cubic Rb2SiF6 (Fm-3m): calculated and measured properties

Highest zone-center phonon (calculated without LO-TO splitting)
- calculated, PBE: 685.7 cm⁻¹
- calculated, r²SCAN: 726.5 cm⁻¹
- calculated, PBEsol: 717.5 cm⁻¹
- lab: 732 cm⁻¹ (powder, infrared absorption in Nujol mull)

Formation energy
- calculated, HSE06: -3.298 eV/atom
- calculated, PBE: -3.144 eV/atom
- lab: -678.4 kcal/mol, or -3.269 eV/atom (formation enthalpy, 298 K)
- lab: -2838 kJ/mol, or -3.268 eV/atom (formation enthalpy, single crystal, 298 K)

Lattice constant a
- calculated, PBE: 8.638 Å
- calculated, HSE06: 8.53 Å
- lab: 8.44 Å (powder, Debye-Scherrer X-ray diffraction)
- lab: 8.47 Å (J1_1 (K2PtCl6 type), diffraction)
- lab: 8.45 Å (K2PtCl6 type)

Density
- calculated, PBE: 3.225 g/cm³
- calculated, HSE06: 3.32 g/cm³
- lab: 3.3383 g/cm³ (293 K)
- lab: 3.332 g/cm³
- lab: 3.34 g/cm³
- lab: 3.33 g/cm³